First-principles data

1. CdLaScO4 (I4mm): PBEsol cell volume per atom 14.2 A^3/atom
2. ZrTi3Si4 (Pmm2): PBE cell volume per atom 15.8 A^3/atom
3. Al3In3N5P (#156), +2.4% isotropic strain within the (0001) plane: PBEsol cell volume per atom 14.3 A^3/atom
4. Ag2TaNbO6 (R-3): LDA cell volume per atom 11.6 A^3/atom
5. W3HfC2 (#194): PBEsol cell volume per atom 13.2 A^3/atom
6. AlB3N4 (Imm2): revPBE+D3(BJ) cell volume per atom 9.3 A^3/atom
7. tetramanganese nitride (#215): PET-OMat-S (machine-learned potential) cell volume per atom 11.2 A^3/atom; vs measured: Mn4N (Pm-3m): volume 11.57 Å³/atom (diffraction)
8. InGaN2 (Cm), -3% uniaxial strain along [001]: PBEsol cell volume per atom 13.1 A^3/atom
9. LiKSe (#129), ε_[100] = +1.6%, uniaxial: r²SCAN+D3(BJ) cell volume per atom 23.8 A^3/atom; vs measured: unstrained LiKSe (P4/nmm): volume 24.62 Å³/atom (diffraction)
10. ZrY2PbO6 (#155): PBEsol cell volume per atom 14.7 A^3/atom
11. CrMoO6 (P4/mmm): MACE-MPA-0 (machine-learned potential) cell volume per atom 13.5 A^3/atom
12. Co10ZrCa (#191): PBE cell volume per atom 13.4 A^3/atom
13. Sn4Rh6YLa (#191): rev-vdW-DF2 cell volume per atom 20.4 A^3/atom
14. Zn3MgO4 (#156): LDA cell volume per atom 11.6 A^3/atom
15. BaCuH3 (#221): PBEsol cell volume per atom 11.6 A^3/atom
16. enargite-type copper selenophosphate, -1% isotropic strain within the (100) plane: r2SCAN cell volume per atom 20.2 A^3/atom; vs measured: unstrained Cu3PSe4 (Pmn21): volume 20.45 Å³/atom (diffraction)
17. Ge3Si5 (Cm), +0.75% uniaxial strain along [100]: PBEsol cell volume per atom 21.1 A^3/atom
18. silicon diselenide (#72): PBE+D3(BJ) cell volume per atom 26.8 A^3/atom; vs measured: volume 28.25 Å³/atom (diffraction)
19. Pt2Al3 (P-3m1): SCAN cell volume per atom 15.6 A^3/atom
20. Cu2La (#191): r2SCAN cell volume per atom 20.6 A^3/atom; vs measured: volume 20.81 Å³/atom (diffraction)
21. MoWO6 (#85), ε_[100] = -0.75%, uniaxial: vdW-DF-cx cell volume per atom 13.3 A^3/atom
22. PtNi2Si6 (P-3m1): rVV10 cell volume per atom 14.8 A^3/atom
23. HfCaNP (#160): PET-OMAD-S (machine-learned potential) cell volume per atom 16.1 A^3/atom
24. SnGe2SiO8 (#44): r2SCAN cell volume per atom 9.6 A^3/atom